Calculated properties

According to DFT-PBEsol, monoclinic Cu$_{2}$Ti$_{4}$W$_{2}$Ta (space group C2/m, No. 12) (on the lattice of TaW2Ti4Mo2) has a DOS near E$_{F}$ (about ±0.2 eV) of 1.143 states/eV per atom.
At the rev-vdW-DF2 level, trigonal Pd$_{2}$PtCoSi$_{5}$ (space group P3m1, No. 156) (+3% uniaxial strain along [0001], other dimensions held) shows a DOS near E$_{F}$ (about ±0.2 eV) of 0.378 states/eV per atom.
At the DFT (LDA) level, orthorhombic CoFeCrYC (space group Pmmm, No. 47) shows a DOS near E$_{F}$ (about ±0.2 eV) of 0.956 states/eV per atom, a spin polarisation of the electronic states near the Fermi level of -8.95 % and a largest local spin magnetic moment μ$_{spin}$ of 1.080 μ_B.
At the DFT-PBEsol level, Heusler NbCo2Al (space group Fm-3m) (-1.5% uniaxial strain along [001], other dimensions held) shows a DOS near E$_{F}$ (about ±0.2 eV) of 0.424 states/eV per atom, an average band velocity magnitude at E$_{F}$ of 2.788 10⁵ m/s, a spin polarisation of the electronic states near the Fermi level of 29.84 %, a largest local spin magnetic moment μ$_{spin}$ of 1.016 μ_B, an E$_{strained}$ − E$_{unstrained}$ of 3.012 meV/atom and a longitudinal stress in uniaxial tension (+) or compression (−) of -4.838 GPa. In experiments on unstrained NbCo2Al (Fm-3m), the ordered moment is 0.67 μB (for Co).